Calculated properties

compound & symmetry & case & method & remark & result & observed \\
\hline
rhombohedral ordered ZnS0.4Se0.6 & No. 160 & - & M08-HX & - & calculated lowest direct band-gap energy E_dir 5.120 eV & ZnS0.4Se0.6 (alloy, F-43m): band gap 2.83 eV (film, optical transmittance) \\
hexagonal YHBr2 & No. 194 & - & HSE06+D3(BJ) & - & average electron effective mass 0.90 mₑ & - \\
tetragonal PbGe7 & No. 121 & - & HSE & - & enthalpy of formation 0.10 eV atom⁻¹ & - \\
SrSiO3 & Pm-3m & at 10 GPa & r2SCAN+D4 & - & calculated lowest direct band-gap energy E_dir 5.192 eV & - \\
delafossite CuGaO2 & - & - & GW (G0W0 from PBEsol) & - & calculated E_gap 2.15 eV & band gap 2.55 eV (powder, optical absorption) \\
tetragonal NaInCl4 & No. 82 & - & r²SCAN & without LO-TO splitting & highest phonon wavenumber at q = 0 (without LO–TO splitting) 322 cm^-1 & - \\
monoclinic LiHTe & No. 11 & - & vdW-DF3-opt2 & - & calculated E_gap 1.64 eV & - \\
orthorhombic Mo2Pd5Ir & No. 38 & - & r²SCAN & - & longest Mo–X distance (X = first-shell neighbor) 2.789 Å & - \\
tetragonal Ca4Sc2Ga4O13 & No. 121 & - & GGA-PBEsol & - & G_Hill 22.86 GPa; VRH-averaged elastic modulus E 63.00 GPa; maximum phonon frequency at Γ (simulation cell) 712.2 cm^-1; ΔH_mix relative to Ca4Sc6O13 (I-43m) and Ca4Ga6O13 (I-43m) 4.922 meV/atom; ν (Hill average) 0.378; longitudinal wave velocity of the polycrystalline aggregate 5.986 km/s & - \\
tetragonal LaZn3Al & No. 107 & - & r2SCAN+SOC & - & enthalpy of formation -0.42 eV atom⁻¹ & - \\
CsCuI2 & P4/nmm & - & HSE & - & calculated lowest direct band-gap energy E_dir 2.467 eV & - \\
VMoN & P4/nmm & - & PET-OMAD-S (machine-learned potential) & - & average volume per atom 10.8 Å3/atom & - \\
tetragonal HfInZn & No. 129 & - & GGA-PBEsol & - & average volume per atom 20.2 Å3/atom & - \\
hexagonal Nb4C2PS & No. 187 & - & HSEsol & - & calculated E_gap 0.00 eV & - \\
chalcopyrite AuInTe2 & - & - & r2SCANh & - & average volume per atom 33.1 Å3/atom & - \\
monoclinic Tl2BaSn2Te4 & No. 12 & +3% axial strain along [010] at fixed cross-section & r²SCAN & - & mean nearest-neighbor separation 3.095 Å; shortest center-to-vertex distance in the Ba coordination polyhedron 3.444 Å; longest Ba–X distance (X = first-shell neighbor) 3.523 Å & - \\
tetragonal BaAuIn3 & No. 107 & (110) in-plane biaxial strain of +1% & GGA-PBEsol & without LO-TO splitting & highest phonon wavenumber at q = 0 (without LO–TO splitting) 148 cm^-1 & - \\
Rb2H2S & C2/c & on the lattice of K2H2S & r²SCAN & - & low-frequency dielectric constant 5.7 & - \\
rhombohedral Ca2IrPt3 & No. 166 & - & r²SCAN & - & softest optical mode frequency at q = 0 (negative if unstable) 76.94 cm^-1 & - \\
monoclinic BaSrZnAsSb & No. 6 & - & MACE-MPA-0 (machine-learned potential) & - & enthalpy of formation -0.88 eV atom⁻¹ & - \\
monoclinic Cd3In2GaP3Se3 & No. 8 & - & HSE & - & shortest center-to-vertex distance in the Cd coordination polyhedron 2.541 Å; longest Cd–X distance (X = first-shell neighbor) 2.668 Å & - \\
NaInSTe & Cc & - & PET-MAD-S 1.6+D3(BJ) (machine-learned potential) & - & bulk modulus 25 GPa & - \\
γ-InSe & No. 160 & under 4.5 GPa & rev-vdW-DF2 & - & calculated lowest direct band-gap energy E_dir 0.430 eV & InSe (rhombohedral, R3m) at ambient pressure: smallest direct gap 1.35 eV \\
monoclinic GaCl & No. 12 & - & rVV10 & doubtful: it relaxed to a cell whose proportions differ from the given one's by over 8% & softest optical mode frequency at q = 0 (negative if unstable) 50.40 cm^-1 & - \\
cubic RbSrMgIn & No. 216 & - & PET-OMat-S (machine-learned potential) & - & G_Hill 4.44 GPa; VRH-averaged elastic modulus E 12.08 GPa; C11 14.97 GPa; C12 14.15 GPa; C44 12.90 GPa; ν (Hill average) 0.360 & - \\
cubic IrPtGe & No. 216 & - & r²SCAN & - & density ρ 15.89 g/cm3; mean nearest-neighbor separation 2.499 Å; unit-cell edge length a 5.772 Å; average distance from the Ir site to its 4 nearest neighbors 2.499 Å & - \\
rhombohedral ordered InP0.8As0.2 & No. 160 & - & GGA-PBEsol & - & average volume per atom 25.9 Å3/atom & - \\
MgNbCu4 & F-43m & - & r²SCAN & without LO-TO splitting & highest phonon wavenumber at q = 0 (without LO–TO splitting) 336 cm^-1 & - \\
LuScCS & R3m & - & optB88-vdW & - & electronic DOS in a window of about ±0.2 eV centered on the Fermi energy 0.056 states/eV per atom & - \\
trigonal Hf3TaCN3 & No. 156 & - & PET-OMat-S (machine-learned potential) & - & C44 107.8 GPa; ν (Hill average) 0.261; longitudinal wave velocity of the polycrystalline aggregate 5.678 km/s; isotropic aggregate V_S 3.231 km/s; Debye characteristic temperature from elastic data 472.1 K & - \\
SnMoS4 & R3m & - & rVV10 & - & average volume per atom 20.8 Å3/atom & - \\
NaLiIn2Se4 & I-4 & on the lattice of NaLiGa2Se4 & r²SCAN & without LO-TO splitting & highest phonon wavenumber at q = 0 (without LO–TO splitting) 379 cm^-1 & - \\